DFT results

Na₃MgMnO₅ (Cm, monoclinic) | r2SCAN meta-GGA | heat of formation: -1.86 eV per atom
ZrTaOs2Si2 (Pmn21) | DFT (PBE) | ρ_calc: 12.55 g cm⁻³ | decomposition energy ΔEd (compound minus competing phases): 19 meV/atom | atomisation energy per atom: 7.40 eV per atom | Fermi-level density of states: 0.48 per eV per atom
LuOCl (R-3m) | r²SCAN+rVV10 | incompressibility: 46 GPa
rutile tungsten(IV) oxide (P4₂/mnm, tetragonal) | a Pourbaix diagram (r²SCAN, with tabulated energies of ions and oxides) | max. ΔG_pbx (pH 2, 0.9 to 1.5 V): 1.06 eV per atom
caesium hexafluorotantalate (P6₃/mmc, hexagonal) | HSE06 hybrid DFT | calculated minimum direct energy gap: 8.82 eV | ρ_calc: 2.95 g cm⁻³ | decomposition energy ΔEd (compound minus competing phases): -67 meV/atom
lithium tetrathiophosphate (I4̄2m, tetragonal) | r2SCAN meta-GGA | ρ_calc: 1.91 g cm⁻³ | atomisation energy per atom: 3.56 eV per atom
K₆Mg₅(CO₃)₈ (R3̄, rhombohedral) | r²SCAN+rVV10 | mean atomic volume: 11.2 A^3/atom
Mn5Rh4Te4 (P-43m) | r²SCAN+rVV10 (remark: the magnetic order is undecided) | maximum atomic magnetic moment μ_max: 4.05 Bohr magnetons | μ0M: 0.65 T | abs(P(EF)): 57 % | energy advantage of parallel spin alignment over the best alternative arrangement: -58.2 meV per magnetic atom